DFT results

compound; space group; system; theory; calculated bandgap [eV]; lab value
In₂SbBi; P4mm, no. 99; +2.25% biaxial strain in the (001) plane; PBE+D3; 0.00; -
TaCrAl₁₀; P312, no. 149; -; PBEsol; 0.00; -
InB₂N₃; -; 2D form; HSE06; 4.40; -
BAlN₂; P3m1, no. 156; -; HSE06; 5.22; -
Zr₃SiO₈; P4̄m2, no. 115; -; PBEsol; 1.73; -
Ge2SSe; -; sheet, +0.5% biaxial strain in its plane; HSE06; 1.56; -
perovskite potassium trifluoromagnesate; -; +1% biaxial strain in the (001) plane; r2SCAN; 8.14; -
HfZrO3S; Pmm2; -; GW (G0W0 from PBE); 2.91; -
SrPSe3; P21/c; -0.75% biaxial strain in the (001) plane; HSE06@PBE; 3.08; -
Sr₂ZrRuO₆; P4/mbm, no. 127; -; MS2; 0.00; -
ScNbS₄; I4̄, no. 82; -; B3LYP; 2.99; -
Ge₂SbInTe₅; P3m1, no. 156; -; HSE06@PBE; 0.36; -
rhombohedral perovskite lanthanum gallium oxide; -; +2.4% biaxial strain in the (0001) plane; WC; 2.83; unstrained LaGaO3 (orthorhombic perovskite, Pnma): band gap = 4.4 eV
rock-salt zirconium(III) nitride; Fm3̄m, no. 225; +2% biaxial strain in the (001) plane; PBE; 0.00; unstrained ZrN (NaCl type, Fm-3m): band gap = 0 eV (a metal, no gap)
CuSn₄; Ccce, no. 68; +1.5% biaxial strain in the (010) plane; PBEsol; 0.00; -
BiSbS3; C2; -; HSE06; 1.96; -
MnBi; P63/mmc; +2.4% biaxial strain in the (0001) plane, other dimensions held; PBEsol; 0.00; unstrained MnBi (low-temperature phase, NiAs type, P63/mmc): band gap = 0 eV (metallic, no gap)
CdMnS2; Cm; +2.4% uniaxial strain along [100], other dimensions held; PBEsol; 0.42; unstrained Mn0.5Cd0.5S (alloy): optical gap = 2.24 eV (powder, direct-gap plot, (αhν)^2, diffuse reflectance Tauc plot)
cubic BaTiO3; Pm-3m; +1% uniaxial strain along [110]; GLLB-SC; 3.69; unstrained BaTiO3 (Pm-3m): band gap = 3.41 eV (thermal gap from high-temperature equilibrium conductivity (above 600 C), conductivity minimum vs PO2)
ZrSiC₂; R3m, no. 160; -; HSE06@PBE; 1.78; -
ordered In₀.₅Ga₀.₅P₀.₅As₀.₅; Pmm2, no. 25; -1.5% biaxial strain in the (001) plane; MS2; 0.52; -
ZrMo₂O₈ (zirconium(IV) molybdate); P3̄m1, no. 164; -; PBE; 3.17; -
ordered Ba₀.₅Ca₀.₅ZrO₃; P4/mmm, no. 123; -; LDA; 3.14; -
In₃Ga₃P₄Sb₂; P3m1, no. 156; -; PBE; 0.00; -
cuprite-type disilver oxide; Pn3̄m, no. 224; -; GW (G0W0 from LDA); 1.09; band gap = 1.4 eV
K₂SbNbO₆; Pmm2, no. 25; -3% biaxial strain in the (100) plane, other dimensions held; PBE0@PBE; 3.83; -
AlSb (aluminium antimonide); -; -3% uniaxial strain along [111], other dimensions held; HSE06@PBE; 1.47; unstrained AlSb (zincblende, F-43m): band gap = 1.63 eV
AuNiSn₂; P3̄1m, no. 162; -; LAK; 0.00; -
K2AgSbI6; Fm-3m; -; LDA; 0.19; -
berlinite-type gallium(III) phosphate; -; -2% biaxial strain in the (0001) plane; HSE06@PBE; 6.38; unstrained GaPO4 (P3121): band gap = 7.1 eV
ordered Na₀.₅Li₀.₅TaO₃; R3, no. 146; +1.5% uniaxial strain along [0001], other dimensions held; LDA; 3.14; -
ordered Cd₀.₇₅Zn₀.₂₅Se; Cmmm, no. 65; -; PBEsol; 0.00; -